Computed values

Q: What does HISS give for Ba2In2O5(001) surface (C2/m, no. 12) (thickness t = 17.8 Å)?
A: The ionization energy is 6.29 eV.

Q: What does r²SCAN+SOC give for the (010) surface of Zr2Pt2Ga (C2/c) (5.6 Å film)?
A: The density of states within about 0.2 eV of the Fermi level is 0.746 states/eV per atom.

Task: estimate the HSE result for YWN3(100) surface (Ama2, no. 40) (thickness t = 5.6 Å).
Answer: surface energy 1.53 J/m2

Task: estimate the TM result for Y6C2PS3(010) surface (C2/m, no. 12) (thickness t = 11.3 Å).
Answer: calculated band gap 0.00 eV

Task: estimate the r²SCAN result for the (010) surface of Ta2Au (Fmmm) (10.6 Å film).
Answer: work function 4.52 eV

Task: estimate the LDA result for TiCo(100) surface (Pnma, no. 62) (thickness t = 13.0 Å).
Answer: density of states within about 0.2 eV of the Fermi level 0.841 states/eV per atom

Q: What does PBEsol+U give for a Cu atom occupying a vanadium lattice site (Cu(V)) in Zn3V2O8 (Cmce, no. 64) (1 of 4 replaced)?
A: The net spin moment of the cell is 4 μB and the largest spin moment on one atom is 0.880 μB.

Q: What does TASK give for a 2D sheet of CdAt2?
A: The ionization energy is 6.18 eV.

Task: estimate the WC+SOC result for ordered InTe0.5Se0.5 (R-3m, no. 166).
Answer: density of states within about 0.4 eV of the Fermi level 0.467 states/eV per atom

Q: What does r²SCAN+D3(BJ) give for CuO (P4/nmm, no. 129)?
A: The volume is 11.4 Å³/atom.
In experiments on CuO (C2/c), the volume is 10.13 Å³/atom (diffraction).

Task: estimate the r²SCAN result for Cs2TcBr4I2(100) surface (I4/mmm, no. 139) (thickness t = 11.7 Å).
Answer: surface energy 0.12 J/m2

Task: estimate the r²SCAN result for a neutral Al-on-Hf antisite (AlHf) in Hf2AlN MAX phase (32-atom simulation cell).
Answer: density of states within about 0.4 eV of the Fermi level 0.319 states/eV per atom

Q: What does HSE give for Ru2IrO6(0001) surface (P-3m1, no. 164) (thickness t = 8.2 Å)?
A: The calculated band gap is 0.00 eV.

Q: What does r²SCAN give for Cl substituting for Se (next to 3 Cd and 1 Zn) in Cd2Zn3Se2Te3 (Cm) (16.7% Cl)?
A: The lattice constant a is 14.30 Å, the lattice constant b is 4.350 Å, the lattice constant c is 10.64 Å, the mean distance from the doped site to its 4 nearest neighbours is 2.749 Å and the change in volume per atom is 1.290 %.

Q: What does r²SCAN give for Bi substituting for Sb in LaNiSb (P63/mmc) (1 in 8)?
A: The density of states within about 0.4 eV of the Fermi level is 0.509 states/eV per atom.

Task: estimate the optB88-vdW result for a Pb atom occupying an In lattice site (PbIn) (site 3 of 7) in In7N3P3As (Cm, no. 8) (1 of 14 replaced) (remark: doubtful: it includes the strain energy of another functional's geometry).
Answer: substitution energy 1.39 eV

Task: estimate the r²SCAN result for Ti4Ni2P3(010) surface (Amm2, no. 38) (thickness t = 10.7 Å).
Answer: mean distance to the nearest neighbour 2.363 Å, distance between the film's outermost nuclei 9.542 Å and shortest distance between two atoms 2.211 Å

Q: What does HSE give for a Pd atom occupying a Ni lattice site (PdNi) in Ni3ZnSi2 (P6/mmm, no. 191) (1 of 18 replaced) (remark: doubtful: it includes the strain energy of another functional's geometry)?
A: The substitution energy is -0.06 eV.

Q: What does r²SCAN give for a W atom occupying a vanadium lattice site (W(V)) in K3VO8 (I-42m, no. 121) (1 of 4 replaced)?
A: The lattice constant a is 6.724 Å, the lattice constant c is 7.644 Å, the mean distance from the doped site to its 8 nearest neighbours is 1.968 Å and the change in volume per atom is 1.324 %.

Q: What does HSE give for Al2MoO6(001) surface (P42/mnm, no. 136) (thickness t = 8.6 Å)?
A: The surface energy is 1.36 J/m2.

Task: estimate the r²SCAN+D3(BJ) result for a 2D sheet of SnSe2 (R-3m, no. 166) (N = 2 layers).
Answer: ionization energy 6.31 eV

Task: estimate the GGA-PBEsol result for a neutral Rh vacancy (VRh) (12-fold site) in Rh3Ge2 (P-3m1, no. 164) (supercell of 30 atoms, under germanium-rich conditions).
Answer: formation energy 0.71 eV

Task: estimate the r²SCAN result for Ba3InSb2O9 (P-3m1, no. 164).
Answer: density of states within about 0.4 eV of the Fermi level 0.053 states/eV per atom

Task: estimate the r²SCAN+rVV10 result for a Ni atom occupying a Cu lattice site (NiCu) in ZrCuGeAs (P4/nmm, no. 129) (1 of 8 replaced).
Answer: density of states within about 0.4 eV of the Fermi level 0.198 states/eV per atom

Task: estimate the HSE result for a slab model of the (100) surface of BaCoSi2 (thickness ≈ 10 Å, indices referred to the ordered cell, La substituted for the outermost Ba).
Answer: work function 3.75 eV

Task: estimate the r²SCAN result for Fe6Ga2Al (C2/m, no. 12).
Answer: lattice constant a 4.495 Å, lattice constant b 13.13 Å and lattice constant c 4.319 Å

Task: estimate the PET-OMat-S (machine-learned potential) result for a neutral Mg vacancy in MgLaZnIn2 (I-4m2) (25-atom cell, from the pure elements).
Answer: formation energy 0.12 eV

Q: What does r²SCAN give for Yb4Ni8Sn3Pb (P4/mmm) (remark: doubtful)?
A: The volume is 17.1 Å³/atom.

Task: estimate the PET-OMat-S (machine-learned potential) result for a neutral Ti vacancy (VTi) (site 2 of 6) in Ti4O (Pmmm, no. 47) (supercell of 30 atoms, under titanium-rich conditions).
Answer: formation energy 2.98 eV

Task: estimate the PET-OMAD-S (machine-learned potential) result for chalcopyrite ZnSiAs2.
Answer: elastic constant C44 57.77 GPa, Poisson's ratio (Hill average) 0.245, longitudinal speed of sound in a polycrystal 5.235 km/s, transverse speed of sound in a polycrystal 3.042 km/s and elastic Debye temperature 362.0 K
As measured, it has a Debye temperature of 336 K (chalcopyrite).

Task: estimate the PET-OMAD-S (machine-learned potential) result for Bi substituting for Te (next to 1 Cd and 5 Pb) in Pb5CdSe3Te3 (P1) (1 in 6).
Answer: substitution energy 1.25 eV

Task: estimate the HSE result for an Y atom occupying a W lattice site (YW) in hP12-WB2 (P63/mmc, no. 194) (doped with 6.25% yttrium).
Answer: density of states within about 0.4 eV of the Fermi level 0.214 states/eV per atom